First-principles data

chalcopyrite ZnSiP2 (I-42d) by GGA-PBE → mean atomic volume 19.3 Å³ per atom
Sb$_{3}$ScY$_{2}$ (Immm) by MACE-MPA-0 (machine-learned potential) → mean atomic volume 28.5 Å³ per atom
Si$_{2}$TaTi (Cmmm) by MACE-MPA-0 (machine-learned potential) → mean atomic volume 15.1 Å³ per atom
AsIn$_{3}$NP (P3m1) by PET-MAD-S 1.6 (machine-learned potential) → mean atomic volume 22.9 Å³ per atom
2H-BaMnO$_{3}$ (P6$_{3}$/mmc) by MACE-MPA-0+D3(BJ) (machine-learned potential) (remark: not the ground state) → mean atomic volume 14.1 Å³ per atom; vs experimental value: volume = 13.54 Å³/atom (diffraction)
HfNb$_{2}$O$_{8}$Ti (C222) by SevenNet-0 (machine-learned potential) → mean atomic volume 13.3 Å³ per atom
Bi2Te3 (R-3m) by DFT-LDA → mean atomic volume 32.6 Å³ per atom; vs experimental value: volume = 33.95 Å³/atom (diffraction)
Li$_{5}$Sn$_{2}$ (R-3m) by GGA-PBEsol → mean atomic volume 17.7 Å³ per atom; vs experimental value: volume = 18.37 Å³/atom (diffraction)